First-principles data

[HSE06@PBE] cubic Cs4ZnCl6 [#229], +3% uniaxial strain parallel to [001]: calculated VBM–CBM gap = 5.20 eV
[mBJ] rhombohedral lithium bismuthate [#167], in the unit cell of LiNbO3: calculated VBM–CBM gap = 2.19 eV [experimental value: unstrained LiBiO3 (Pccn): optical gap = 1.7 eV (diffuse reflectance)]
[PBE0@PBE] Rb2Al2SO3 [R-3m]: calculated VBM–CBM gap = 5.02 eV
[revTPSS] trigonal ordered Sn0.375Ge0.625 [#156]: calculated VBM–CBM gap = 0.00 eV
[HSE06@PBE] monoclinic ordered Sn0.75Ge0.25O [#8], under 3 GPa: calculated VBM–CBM gap = 1.86 eV
[r²SCAN] rhombohedral VRuO3 [#161]: calculated VBM–CBM gap = 0.00 eV
[HSE03] trigonal ordered Ge0.875Si0.125 [#156]: calculated VBM–CBM gap = 0.39 eV
[GW (G0W0@PBE)] LaCuOSe [P4/nmm]: calculated VBM–CBM gap = 2.49 eV [experimental value: band gap = 2.8 eV (powder, diffuse reflectance absorption edge)]
[revTPSS] Mo2N [I41/amd]: calculated VBM–CBM gap = 0.00 eV [experimental value: Mo2N (phase not stated): band gap = 0 eV (a metal, no gap)]
[PBE+D3(BJ)] rhombohedral ordered MgSn0.5Ge0.5O3 [#146], -1% (11-20) biaxial strain: calculated VBM–CBM gap = 2.24 eV
[PBE] rock-salt calcium sulfide, +2.4% (111) biaxial strain: calculated VBM–CBM gap = 2.31 eV [experimental value: unstrained CaS (cubic, Fm-3m): band gap = 4.52 eV (single crystal, indirect, optical absorption)]
[LDA] ordered In0.75Ga0.25Te0.5Se0.5, 2D sheet, ε_yy = +2%, other strain components zero, y in-plane and ⊥ shortest lattice vector: calculated VBM–CBM gap = 1.12 eV
[HSE06] cubic Cs2NaBiF6 [#225], in the unit cell of Cs2CuBiF6: calculated VBM–CBM gap = 6.45 eV
[HSE06] monoclinic rubidium hydroxide [#11], -0.75% (010) biaxial strain: calculated VBM–CBM gap = 5.03 eV
[PBEsol] Cs2LiSbBr6 [Amm2], +2.25% shear strain between [001] and [100]: calculated VBM–CBM gap = 0.43 eV
[r²SCAN] orthorhombic IrSn4 [#68], +0.75% (001) biaxial strain: calculated VBM–CBM gap = 0.00 eV [experimental value: unstrained IrSn4 (I41/acd): band gap = 0 eV (a metal, no gap)]